Calculated properties

MACE-MPA-0 (machine-learned potential) gives HfZrTiS₆ (P3m1) a shear modulus (VRH average) of 53.34 GPa, a VRH-averaged elastic modulus E of 134.6 GPa, an elastic stiffness coefficient c11 of 254.4 GPa, an elastic stiffness coefficient c12 of 54.49 GPa, an elastic stiffness coefficient c13 of 22.83 GPa and an elastic stiffness coefficient c33 of 165.8 GPa. MACE-MPA-0 (machine-learned potential) gives InN (F-43m) a shear modulus (VRH average) of 46.88 GPa, a VRH-averaged elastic modulus E of 123.4 GPa, an elastic stiffness coefficient c11 of 147.2 GPa, an elastic stiffness coefficient c12 of 93.87 GPa, an elastic stiffness coefficient c44 of 68.38 GPa and a νH of 0.316. GFN1-xTB (tight binding) gives AgCuI2 (P3m1) a shear modulus (VRH average) of 12.45 GPa, a VRH-averaged elastic modulus E of 34.30 GPa, an elastic stiffness coefficient c11 of 62.58 GPa, an elastic stiffness coefficient c12 of 37.80 GPa and an elastic stiffness coefficient c13 of 35.64 GPa. SevenNet-l3i5 (machine-learned potential) gives zinc-blende SiGe (F-43m) a shear modulus (VRH average) of 39.86 GPa, a VRH-averaged elastic modulus E of 102.4 GPa, an elastic stiffness coefficient c11 of 122.8 GPa, an elastic stiffness coefficient c12 of 57.33 GPa and an elastic stiffness coefficient c44 of 45.49 GPa. PBE+D3 predicts that ordered Cs₀.₅K₀.₅F (P4/mmm) has a shear modulus (VRH average) of 12.61 GPa, a VRH-averaged elastic modulus E of 32.73 GPa, an elastic stiffness coefficient c11 of 44.83 GPa, an elastic stiffness coefficient c12 of 25.67 GPa and an elastic stiffness coefficient c13 of 11.84 GPa. MACE-MPA-0 (machine-learned potential) predicts that Sc6TiTe2 (P-62m) has a shear modulus (VRH average) of 24.38 GPa, a VRH-averaged elastic modulus E of 63.49 GPa, an elastic stiffness coefficient c11 of 78.19 GPa, an elastic stiffness coefficient c12 of 41.09 GPa, an elastic stiffness coefficient c13 of 43.32 GPa and an elastic stiffness coefficient c33 of 69.50 GPa. DFT (PBEsol) gives Ga₂NbSbO₈ (Cm) a shear modulus (VRH average) of 58.86 GPa, a VRH-averaged elastic modulus E of 158.5 GPa, a νH of 0.346, a longitudinal sound speed in the polycrystalline material of 6.844 km s⁻¹ and a transverse sound velocity vt of the polycrystalline aggregate of 3.317 km s⁻¹. MACE-MPA-0+D3(BJ) (machine-learned potential) gives cinnabar-type mercuric telluride a shear modulus (VRH average) of 13.90 GPa, a VRH-averaged elastic modulus E of 36.35 GPa, an elastic stiffness coefficient c11 of 46.74 GPa, an elastic stiffness coefficient c12 of 15.95 GPa, an elastic stiffness coefficient c13 of 27.48 GPa and an elastic stiffness coefficient c33 of 54.16 GPa. As measured, HgTe (F-43m) has a shear modulus of 14.6 GPa (290 K, Hill average from single-crystal stiffnesses) and a Young's modulus of 39.4 GPa (290 K, Hill average from single-crystal stiffnesses). PET-OMat-S (machine-learned potential) predicts that SrLi2Ga (R-3m) has a shear modulus (VRH average) of 8.53 GPa, a VRH-averaged elastic modulus E of 22.43 GPa, an elastic stiffness coefficient c11 of 46.04 GPa, an elastic stiffness coefficient c12 of 23.77 GPa, an elastic stiffness coefficient c13 of 5.78 GPa and an elastic stiffness coefficient c33 of 29.86 GPa. SevenNet-l3i5 (machine-learned potential) gives MgHg₂ZnSe₄ (C2) a shear modulus (VRH average) of 15.28 GPa, a VRH-averaged elastic modulus E of 41.15 GPa, an ω_max(Γ) of the simulation cell of 274.5 cm-1, a ΔE relative to the Pmm2 configuration of 5.673 meV per atom, a νH of 0.346 and a longitudinal sound speed in the polycrystalline material of 3.300 km s⁻¹. SevenNet-l3i5 (machine-learned potential) gives ScHf3Al12 (P4mm) a shear modulus (VRH average) of 31.88 GPa, a VRH-averaged elastic modulus E of 86.39 GPa, an elastic stiffness coefficient c11 of 141.6 GPa, an elastic stiffness coefficient c12 of 92.32 GPa, an elastic stiffness coefficient c13 of 71.63 GPa and an elastic stiffness coefficient c33 of 140.6 GPa. DFT (PBEsol) gives Cd2SeTe (R3m) a shear modulus (VRH average) of 14.54 GPa, a VRH-averaged elastic modulus E of 39.45 GPa, a structural energy difference relative to the P3m1 form of -2.27 meV per atom, a νH of 0.357 and a longitudinal sound speed in the polycrystalline material of 3.371 km s⁻¹. PET-OMat-S (machine-learned potential) predicts that ordered Nb₀.₅Ta₀.₅W (P4mm) has a shear modulus (VRH average) of 70.48 GPa, a VRH-averaged elastic modulus E of 191.7 GPa, an elastic stiffness coefficient c11 of 346.5 GPa, an elastic stiffness coefficient c12 of 179.4 GPa, an elastic stiffness coefficient c13 of 170.9 GPa and an elastic stiffness coefficient c33 of 318.1 GPa. MACE-MPA-0 (machine-learned potential) predicts that Ag₂CuAl (P4/mmm) has a shear modulus (VRH average) of 33.67 GPa, a VRH-averaged elastic modulus E of 90.88 GPa, an elastic stiffness coefficient c11 of 131.1 GPa, an elastic stiffness coefficient c12 of 88.01 GPa, an elastic stiffness coefficient c13 of 88.83 GPa and an elastic stiffness coefficient c33 of 114.1 GPa. PET-MAD-S 1.6+D3(BJ) (machine-learned potential) gives ordered GaSe₀.₇₅S₀.₂₅ (P6̄m2) a shear modulus (VRH average) of 21.28 GPa, a VRH-averaged elastic modulus E of 53.29 GPa, an ω_max(Γ) of the simulation cell of 339.6 cm-1 and an energy per atom referenced to the P3m1-ordered phase with 17% unlike pairs of -0.250 meV per atom. SevenNet-0 (machine-learned potential) gives Au₂O₃Cl (R3̄m) a shear modulus (VRH average) of 10.00 GPa, a VRH-averaged elastic modulus E of 28.54 GPa, an elastic stiffness coefficient c11 of 75.24 GPa, an elastic stiffness coefficient c12 of 45.96 GPa, an elastic stiffness coefficient c13 of 66.13 GPa and an elastic stiffness coefficient c33 of 125.1 GPa. MACE-MPA-0 (machine-learned potential) predicts that L12 Ni₃Ge (Pm3̄m) has a shear modulus (VRH average) of 84.00 GPa, a VRH-averaged elastic modulus E of 219.4 GPa, an elastic stiffness coefficient c11 of 267.7 GPa, an elastic stiffness coefficient c12 of 149.2 GPa, an elastic stiffness coefficient c44 of 106.1 GPa and a νH of 0.306. In the lab, it shows a C11 of 263 GPa (single crystal), a C12 of 143 GPa (L12) and a C44 of 103 GPa (L12). PET-OMat-S (machine-learned potential) gives TiMoN₂ (P3m1) a shear modulus (VRH average) of 182.9 GPa, a VRH-averaged elastic modulus E of 455.0 GPa, an elastic stiffness coefficient c11 of 510.8 GPa, an elastic stiffness coefficient c12 of 157.7 GPa, an elastic stiffness coefficient c13 of 176.1 GPa and an elastic stiffness coefficient c33 of 637.6 GPa. DFT-LDA gives TiSnSe₄ (P3m1) a shear modulus (VRH average) of 18.61 GPa, a VRH-averaged elastic modulus E of 47.63 GPa, an elastic stiffness coefficient c11 of 119.1 GPa, an elastic stiffness coefficient c12 of 31.59 GPa, an elastic stiffness coefficient c13 of 15.04 GPa and an elastic stiffness coefficient c33 of 32.11 GPa. MACE-MPA-0 (machine-learned potential) gives RuCoPtNi (Pmmm) a shear modulus (VRH average) of 118.1 GPa, a VRH-averaged elastic modulus E of 305.5 GPa, a νH of 0.293, a longitudinal sound speed in the polycrystalline material of 5.527 km s⁻¹, a transverse sound velocity vt of the polycrystalline aggregate of 2.989 km s⁻¹ and a θD from elastic constants of 422.4 K. SCC-DFTB (tight binding) gives open-framework silicon (Si24) a shear modulus (VRH average) of 49.57 GPa, a VRH-averaged elastic modulus E of 124.5 GPa, a νH of 0.256, an empirical-model Hv of 7.485 GPa and a longitudinal sound speed in the polycrystalline material of 8.444 km s⁻¹. Experimentally, Si (Fd-3m) has a shear modulus of 68.1 GPa (treated as isotropic solid), a microindentation hardness of 1150 kgf/mm² and a longitudinal speed of sound of 9.04 km/s. Experimentally, Si (diamond, Fd-3m) has a Young's modulus of 169 GPa (298 K, in the (111) plane) and a Poisson's ratio of 0.22 (single crystal). rev-vdW-DF2 gives MgPbO₂ (P4mm) a shear modulus (VRH average) of 15.17 GPa, a VRH-averaged elastic modulus E of 39.40 GPa, an elastic stiffness coefficient c11 of 114.5 GPa, an elastic stiffness coefficient c12 of 85.91 GPa and an elastic stiffness coefficient c13 of 13.58 GPa. PET-MAD-S 1.6 (machine-learned potential) gives copper indium telluride (P3m1) a shear modulus (VRH average) of 17.14 GPa, a VRH-averaged elastic modulus E of 45.65 GPa, an elastic stiffness coefficient c11 of 72.22 GPa, an elastic stiffness coefficient c12 of 35.89 GPa, an elastic stiffness coefficient c13 of 25.14 GPa and an elastic stiffness coefficient c33 of 90.52 GPa. Experiment gives CuInTe2 (chalcopyrite, I-42d) a Young's modulus of 64 GPa (ultrasound). MACE-MPA-0 (machine-learned potential) predicts that ScAlSi₂O₇ (C2) has a shear modulus (VRH average) of 73.67 GPa, a VRH-averaged elastic modulus E of 192.7 GPa, a νH of 0.308, a longitudinal sound speed in the polycrystalline material of 8.870 km s⁻¹, a transverse sound velocity vt of the polycrystalline aggregate of 4.676 km s⁻¹ and a θD from elastic constants of 705.1 K.